We ran r2SCAN on Th4CoC3 in Pm-3m, cubic and found that its volume is 19.5 Å³ per atom.

When silver aluminate in P6/mmm, hexagonal is calculated with r2SCAN, the volume is 15.6 Å³ per atom. Experiment gives AgAlO2 (P63/mmc) a volume of 11.09 Å³/atom (diffraction).

When WSb2F in C2/m is calculated with r²SCAN+rVV10, the volume is 22.5 Å³ per atom.

When LaNi2NO5 in P-1, triclinic is calculated with r²SCAN+U, the volume is 12.3 Å³ per atom.

When ZrGe3 in Cmcm, orthorhombic is calculated with r2SCAN, the volume is 18.4 Å³ per atom.

We ran r²SCAN+rVV10 on NbPd3Te3 in P2_1/m, monoclinic and found that its volume is 21.8 Å³ per atom.

We ran r²SCAN+rVV10 on BiSc2F3 in P6_3/mmc, hexagonal and found that its volume is 16.8 Å³ per atom.

When Mn3GeB in Pm-3m, cubic is calculated with r2SCAN, the volume is 13.8 Å³ per atom.

When VMoS4F in C2/m is calculated with r²SCAN+rVV10, the volume is 18.4 Å³ per atom.

We ran r²SCAN+rVV10 on CF4 in C2/c and found that its volume is 11.8 Å³ per atom. Experiment gives it a volume of 13.32 Å³/atom (diffraction).

When magnesium orthotitanate in Cm, monoclinic is calculated with r2SCAN, the volume is 10.6 Å³ per atom.

When Sc9B in P-3m1 is calculated with r2SCAN, the volume is 22.6 Å³ per atom.

We ran r2SCAN on Y2Pt3Si in P2_1/c, monoclinic and found that its volume is 19.2 Å³ per atom.

We ran r2SCAN on Sc2ZrTaN5 in P-1, triclinic and found that its volume is 12.4 Å³ per atom.

We ran r²SCAN+U on La5Cr5O14 in Pmc2_1, orthorhombic and found that its volume is 12.2 Å³ per atom.

When Sn5Ge4 in P-3 is calculated with r2SCAN, the volume is 29.6 Å³ per atom.

We ran r²SCAN+U on LaNiInRuO6 in P4_2, tetragonal and found that its volume is 11.7 Å³ per atom.

We ran r2SCAN on Cr5B in Pmmm, orthorhombic and found that its volume is 11.5 Å³ per atom.

When ZrSnW2N6 in P-3, trigonal is calculated with r²SCAN+rVV10, the volume is 15.4 Å³ per atom.

When MgSb2S4 in Cmc2_1, orthorhombic is calculated with r²SCAN+rVV10, the volume is 24.1 Å³ per atom.

When BiPtO4 in Pbcn, orthorhombic is calculated with r²SCAN+rVV10, the volume is 13.2 Å³ per atom.

When GaSn2Sb in I-42d, tetragonal is calculated with r²SCAN+rVV10, the volume is 31.8 Å³ per atom.

We ran r2SCAN on ZrSnGe in Cmcm, orthorhombic and found that its volume is 22.5 Å³ per atom.

When Ge2WSe7 in P2 is calculated with r²SCAN+rVV10, the volume is 27.6 Å³ per atom.

When NbCuSiSb in P4/nmm, tetragonal is calculated with r²SCAN+rVV10, the volume is 17.6 Å³ per atom.

When InHfSbS5 in P2_1/m, monoclinic is calculated with r²SCAN+rVV10, the volume is 24.1 Å³ per atom.

We ran r2SCAN on CaCuNiTe3 in P3 and found that its volume is 25.7 Å³ per atom.

When Cs2NaOsO6 in P1, triclinic is calculated with r2SCAN, the volume is 17.6 Å³ per atom.

We ran r2SCAN on SrSnAs in P4/nmm, tetragonal and found that its volume is 30.3 Å³ per atom.

We ran r²SCAN+U+rVV10 on CrSnSeO4 in P-1 and found that its volume is 13.6 Å³ per atom.

When Ni3RhSi4 in Pm, monoclinic is calculated with r2SCAN, the volume is 12.4 Å³ per atom.

When CuC8 in Pmmm, orthorhombic is calculated with r²SCAN+rVV10, the volume is 9.1 Å³ per atom.